Calculated properties

With MS-B86bl, we obtain for Zr$_{2}$PdSb$_{3}$ (space group P$\bar{4}$m2) ((001) plane strained biaxially by +1.5%) a cell volume per atom of 23 Å³/atom.

Calculations on CdNbPt$_{2}$ (space group P4/mmm) with SevenNet-0 (machine-learned potential) yield a cell volume per atom of 17 Å³/atom.

As measured, unstrained BaSi2 (P-3m1) has a volume of 25.20 Å³/atom (diffraction). With DFT (PBEsol), we obtain for trigonal barium disilicide (uniaxial strain ε = -1.2% along [0001]) a cell volume per atom of 24 Å³/atom.

With SevenNet-l3i5 (machine-learned potential), we obtain for SrCa$_{2}$As$_{2}$ (space group P$\bar{3}$m1) a cell volume per atom of 31 Å³/atom.

Calculations on MgScSn$_{2}$ (space group P4/mmm) with DFT (r2SCAN) yield a cell volume per atom of 23 Å³/atom.

With MACE-MPA-0 (machine-learned potential), we obtain for RbKNb2O6 (space group R3m) a cell volume per atom of 14 Å³/atom.

In experiments on SrV2O6 (Pnma), the volume is 12.49 Å³/atom (diffraction). Calculations on strontium metavanadate (SrV$_{2}$O$_{6}$) (space group C2/m) with DFT (PBEsol) yield a cell volume per atom of 16 Å³/atom.

With DFT (r2SCAN), we obtain for HfMo$_{5}$ (space group P4/mmm) a cell volume per atom of 16 Å³/atom.

Calculations on NbCo$_{3}$S$_{4}$ (space group P$\bar{4}$3m) with DFT (PBEsol) (remark: not the ground state; doubtful: the run may have ended in a false, metastable or unconverged electronic or spin state) yield a cell volume per atom of 18 Å³/atom.

As measured, unstrained CdTe (F-43m) has a volume of 34.01 Å³/atom (diffraction). Calculations on cinnabar CdTe (space group P3121) (+2.4% biaxial strain in the (10-10) plane) with DFT (LDA) yield a cell volume per atom of 31 Å³/atom.

Experiment gives GaP (F-43m) a volume of 20.24 Å³/atom (diffraction). Calculations on gallium phosphide (GaP) (space group P4$_{2}$/mnm) with PET-OMat-S+D3(BJ) (machine-learned potential) yield a cell volume per atom of 21 Å³/atom.

Calculations on ZrMoS$_{4}$ (space group Pm) ((001) plane strained biaxially by -1.5%) with HSE06+D3(BJ) yield a cell volume per atom of 18 Å³/atom.